First-principles data

ordered Sn0.125Si0.375Ge0.5 in P3m1, biaxially strained by +1% in the (11-20) plane / MS2 (remark: doubtful: the gap is so narrow that the bands may be crossed or inverted) / calculated band gap: 0.13 eV
SnNbS2Se2 in P3m1 / DFT-r2SCAN / calculated band gap: 0.00 eV
cubic barium titanate / GW (G₀W₀@PBE) / calculated band gap: 3.05 eV; vs measured: band gap = 3.41 eV (thermal gap from high-temperature equilibrium conductivity (above 600 C), conductivity minimum vs PO2)
α-quartz silica in P3_221, under uniaxial strain of -3% in the [1-100] direction / WC / calculated band gap: 5.83 eV; vs measured: unstrained SiO2 (α-quartz, P3121): band gap = 8.9 eV
Sn8AuPd in C222, biaxially strained by -1% in the (001) plane / DFT-PBEsol / calculated band gap: 0.00 eV
NiCu2O4 in I41/a / DFT (LDA) / calculated band gap: 0.00 eV
ordered Cd0.25Zn0.75S in Cm, P = 12 GPa / GLLB-SC / calculated band gap: 3.59 eV; vs measured: Cd0.25Zn0.75S (alloy, P63mc): band gap = 3.2 eV (film, optical absorption)
PdK2C2 in P-3m1, in the unit cell of Rb2PdC2 / DFT-PBEsol / calculated band gap: 1.23 eV; vs measured: PdK2C2 (P-3m1): optical gap = 2.55 eV (at the absorption edge's inflection point, at an unstated temperature, by diffuse reflectance, on a powder)
Ti3SrBa2O9 in Cmmm, P = 5 GPa / DFT-PBEsol / calculated band gap: 1.84 eV
chromium(III) chloride in R-3, in the unit cell of CrBr3 / r²SCAN+rVV10 / calculated band gap: 2.24 eV; vs measured: unstrained CrCl3 (monoclinic layered, C2/m): optical gap = 3.1 eV (optical transmission)
Cd3Na2Te4 in P-43m, P = 1 GPa / HSE06@PBE / calculated band gap: 1.75 eV
cubic potassium hexabromostannate / HSE06@PBE / calculated band gap: 2.12 eV